Comparing methods with experiment: volume

rock-salt HoAs: calculated: GGA-PBE 24.25 Å³/atom; MACE-MPA-0 (machine-learned potential) 24.36 Å³/atom; r²SCAN 24.06 Å³/atom | lab: 24.00 Å³/atom (diffraction); 24.02 Å³/atom (diffraction)
MnPdGe (P-62m): calculated: GGA-PBE 15.02 Å³/atom; DFT-LDA 13.72 Å³/atom; GGA-PBEsol 14.24 Å³/atom | lab: 15.17 Å³/atom (diffraction)
C3H10ClN3S (P-1): calculated: r2SCAN+rVV10 9.67 Å³/atom | lab: 10.10 Å³/atom (293 K, diffraction)
CoC6O2N6H8 (C2/m): calculated: r2SCAN+rVV10 10.36 Å³/atom | lab: 10.98 Å³/atom (293 K, diffraction)
Sr2Cu3O4Cl2 (I4/mmm): calculated: GGA-PBEsol 16.92 Å³/atom; DFT-LDA 16.04 Å³/atom; r²SCAN 17.18 Å³/atom | lab: 17.07 Å³/atom (diffraction)
Na4Li5(BO3)3 (C2/c): calculated: r²SCAN 9.96 Å³/atom | lab: 10.00 Å³/atom (diffraction)
C7H9BrClNO4 (P-1): calculated: r2SCAN+rVV10 10.56 Å³/atom | lab: 11.36 Å³/atom (298 K, diffraction)
LiNdP4O12 (C2/c): calculated: r²SCAN 12.76 Å³/atom | lab: 12.70 Å³/atom (diffraction)